Computed values

[PBEsol] ZrTi3O8 [C222], V substituting for Ti (site 2 of 2), 1 in 9: net spin magnetisation per cell = 1 μB, largest atomic spin magnetic moment = 1.029 μB
[MACE-MPA-0 (machine-learned potential)] rhombohedral YInAl₂O₆ (yttrium indium aluminum oxide) [R3]: Debye temperature ΘD from the average sound velocity = 574.4 K
[HSE06@PBE] monoclinic RbAuI₃ (rubidium gold iodide) [C2/m], (100) facet, d_slab = 5.9 Å: theoretical Eg = 1.37 eV [experimental value: bulk RbAuI3 (distorted double perovskite, monoclinic, C2/m): band gap 1.11 eV (powder absorption spectroscopy)]
[r2SCAN] hexagonal VGe₂ (vanadium germanide) [P6₂22], (0001) facet, d_slab = 10.9 Å (remark: doubtful: it includes the strain energy of another functional's geometry): γ_surf = 1.41 J/m^2